Simulation summary

## monoclinic CaSiTeO₆ (P2₁/c, No. 14)
HSE06 results
κL along the highest-κL direction (BTE, HSE06, 300 K): 3.08 W/m·K

## monoclinic CuAlF₅ (C2/c, No. 15), temperature: 300
HSE06 results
remark: without scattering by spins
κL along the highest-κL direction (BTE, HSE06, 300 K): 5.51 W/m·K
average isotopically pure lattice thermal conductivity at 300 K (BTE, HSE06): 3.82 W/m·K
a-axis lattice thermal conductivity at 300 K (BTE, HSE06): 2.35 W/m·K
κL along b at 300 K (BTE, HSE06): 3.60 W/m·K
lattice part of the thermal conductivity parallel to c at 300 K (Boltzmann transport theory, HSE06 hybrid DFT): 4.30 W/m·K

## anatase-type ZrO2 (I41/amd), temperature: 300, grain: 20
HSE06 results
κL along the highest-κL direction (BTE, HSE06, 300 K): 19.02 W/m·K
average isotopically pure lattice thermal conductivity at 300 K (BTE, HSE06): 16.01 W/m·K
HSE06-BTE ratio of four-phonon to total scattering for heat-conducting modes at T = 300 K: 10.0 %
phonon mean free path at 50% cumulative lattice thermal conductivity at 300 K (BTE, HSE06): 30.5 nm
a-axis lattice thermal conductivity at 300 K (BTE, HSE06): 19.02 W/m·K
κL along b at 300 K (BTE, HSE06): 19.02 W/m·K
experimental value: ZrO2 (cubic, Fm-3m): thermal conductivity 2 W/(m K) (ceramic)

## orthorhombic Pt₂GeP₂S (Pca2₁, No. 29)
HSE06 results
κL along the highest-κL direction (BTE, HSE06, 300 K): 41.15 W/m·K

## BC2N (R3m), temperature: 300, grain: 20
HSE06 results
κL along the highest-κL direction (BTE, HSE06, 300 K): 1234.39 W/m·K
average isotopically pure lattice thermal conductivity at 300 K (BTE, HSE06): 2094.32 W/m·K
HSE06-BTE ratio of four-phonon to total scattering for heat-conducting modes at T = 300 K: 0.4 %
phonon mean free path at 50% cumulative lattice thermal conductivity at 300 K (BTE, HSE06): 597.6 nm
a-axis lattice thermal conductivity at 300 K (BTE, HSE06): 1234.39 W/m·K
κL along b at 300 K (BTE, HSE06): 1234.39 W/m·K

## spinel MnRh₂O₄, temperature: 300
HSE06 results
remark: without scattering by spins
κL along the highest-κL direction (BTE, HSE06, 300 K): 54.76 W/m·K
average isotopically pure lattice thermal conductivity at 300 K (BTE, HSE06): 55.21 W/m·K
a-axis lattice thermal conductivity at 300 K (BTE, HSE06): 54.76 W/m·K
κL along b at 300 K (BTE, HSE06): 54.76 W/m·K
lattice part of the thermal conductivity parallel to c at 300 K (Boltzmann transport theory, HSE06 hybrid DFT): 54.76 W/m·K

## tetragonal Sn₂Ge (P4₂/ncm, No. 138), temperature: 300
HSE06 results
κL along the highest-κL direction (BTE, HSE06, 300 K): 17.69 W/m·K
average isotopically pure lattice thermal conductivity at 300 K (BTE, HSE06): 17.51 W/m·K
HSE06-BTE ratio of four-phonon to total scattering for heat-conducting modes at T = 300 K: 10.9 %
phonon mean free path at 50% cumulative lattice thermal conductivity at 300 K (BTE, HSE06): 637.3 nm
a-axis lattice thermal conductivity at 300 K (BTE, HSE06): 17.69 W/m·K
κL along b at 300 K (BTE, HSE06): 17.69 W/m·K

## orthorhombic lithium metaborate (Pna2₁, No. 33), temperature: 300
HSE06 results
κL along the highest-κL direction (BTE, HSE06, 300 K): 39.09 W/m·K
average isotopically pure lattice thermal conductivity at 300 K (BTE, HSE06): 38.29 W/m·K
HSE06-BTE ratio of four-phonon to total scattering for heat-conducting modes at T = 300 K: 4.0 %
phonon mean free path at 50% cumulative lattice thermal conductivity at 300 K (BTE, HSE06): 102.2 nm
a-axis lattice thermal conductivity at 300 K (BTE, HSE06): 33.31 W/m·K
κL along b at 300 K (BTE, HSE06): 39.09 W/m·K

## monoclinic Al₂Zr₂GeO₆(BO₃)₂ (C2, No. 5), temperature: 300
HSE06 results
κL along the highest-κL direction (BTE, HSE06, 300 K): 9.75 W/m·K
average isotopically pure lattice thermal conductivity at 300 K (BTE, HSE06): 9.09 W/m·K
HSE06-BTE ratio of four-phonon to total scattering for heat-conducting modes at T = 300 K: 2.2 %
phonon mean free path at 50% cumulative lattice thermal conductivity at 300 K (BTE, HSE06): 52.6 nm
a-axis lattice thermal conductivity at 300 K (BTE, HSE06): 8.98 W/m·K
κL along b at 300 K (BTE, HSE06): 8.93 W/m·K

## monoclinic Tl₂PbVO₄ (P2₁/m, No. 11), temperature: 300
HSE06 results
remark: without scattering by spins
κL along the highest-κL direction (BTE, HSE06, 300 K): 1.27 W/m·K
average isotopically pure lattice thermal conductivity at 300 K (BTE, HSE06): 0.88 W/m·K
a-axis lattice thermal conductivity at 300 K (BTE, HSE06): 0.94 W/m·K
κL along b at 300 K (BTE, HSE06): 1.27 W/m·K
lattice part of the thermal conductivity parallel to c at 300 K (Boltzmann transport theory, HSE06 hybrid DFT): 0.46 W/m·K

## cubic Sc₃AsSe₃ (Pm3̄m, No. 221), temperature: 300
HSE06 results
κL along the highest-κL direction (BTE, HSE06, 300 K): 6.99 W/m·K
average isotopically pure lattice thermal conductivity at 300 K (BTE, HSE06): 7.13 W/m·K
HSE06-BTE ratio of four-phonon to total scattering for heat-conducting modes at T = 300 K: 13.9 %
phonon mean free path at 50% cumulative lattice thermal conductivity at 300 K (BTE, HSE06): 13.9 nm
a-axis lattice thermal conductivity at 300 K (BTE, HSE06): 6.99 W/m·K
κL along b at 300 K (BTE, HSE06): 6.99 W/m·K

## monoclinic Cu₂Be₁₃Te₁₄ (Pm, No. 6), temperature: 300
HSE06 results
κL along the highest-κL direction (BTE, HSE06, 300 K): 6.49 W/m·K
average isotopically pure lattice thermal conductivity at 300 K (BTE, HSE06): 5.43 W/m·K
HSE06-BTE ratio of four-phonon to total scattering for heat-conducting modes at T = 300 K: 17.0 %
phonon mean free path at 50% cumulative lattice thermal conductivity at 300 K (BTE, HSE06): 20.5 nm
a-axis lattice thermal conductivity at 300 K (BTE, HSE06): 6.49 W/m·K
κL along b at 300 K (BTE, HSE06): 5.93 W/m·K

## monoclinic Ni₂(AsO₄)F (Cc, No. 9), temperature: 300
HSE06 results
remark: without scattering by spins
κL along the highest-κL direction (BTE, HSE06, 300 K): 4.61 W/m·K
average isotopically pure lattice thermal conductivity at 300 K (BTE, HSE06): 4.39 W/m·K
a-axis lattice thermal conductivity at 300 K (BTE, HSE06): 4.01 W/m·K
κL along b at 300 K (BTE, HSE06): 4.61 W/m·K
lattice part of the thermal conductivity parallel to c at 300 K (Boltzmann transport theory, HSE06 hybrid DFT): 4.23 W/m·K

## orthorhombic chromium(II) fluoride (Pbca, No. 61), temperature: 300
HSE06 results
remark: without scattering by spins
κL along the highest-κL direction (BTE, HSE06, 300 K): 8.79 W/m·K
average isotopically pure lattice thermal conductivity at 300 K (BTE, HSE06): 5.57 W/m·K
a-axis lattice thermal conductivity at 300 K (BTE, HSE06): 6.37 W/m·K
κL along b at 300 K (BTE, HSE06): 8.79 W/m·K
lattice part of the thermal conductivity parallel to c at 300 K (Boltzmann transport theory, HSE06 hybrid DFT): 1.53 W/m·K

## hexagonal W₂Si₃As₃SeS₃ (P6̄, No. 174), temperature: 300
HSE06+D3 results
κL along the highest-κL direction (BTE, HSE06, 300 K): 62.04 W/m·K
average isotopically pure lattice thermal conductivity at 300 K (BTE, HSE06): 43.51 W/m·K
HSE06-BTE ratio of four-phonon to total scattering for heat-conducting modes at T = 300 K: 6.6 %
phonon mean free path at 50% cumulative lattice thermal conductivity at 300 K (BTE, HSE06): 186.3 nm
a-axis lattice thermal conductivity at 300 K (BTE, HSE06): 62.04 W/m·K
κL along b at 300 K (BTE, HSE06): 62.04 W/m·K

## tetragonal aluminum tantalate (I4₁md, No. 109), temperature: 300
HSE06 results
κL along the highest-κL direction (BTE, HSE06, 300 K): 10.87 W/m·K
average isotopically pure lattice thermal conductivity at 300 K (BTE, HSE06): 10.79 W/m·K
HSE06-BTE ratio of four-phonon to total scattering for heat-conducting modes at T = 300 K: 4.8 %
phonon mean free path at 50% cumulative lattice thermal conductivity at 300 K (BTE, HSE06): 43.5 nm
a-axis lattice thermal conductivity at 300 K (BTE, HSE06): 10.87 W/m·K
κL along b at 300 K (BTE, HSE06): 10.87 W/m·K
experimental value: AlTaO4 (C2/m): thermal conductivity 3.9 W/(m K) (polycrystal, 94.5% dense, 298 K, laser flash with DSC heat capacity)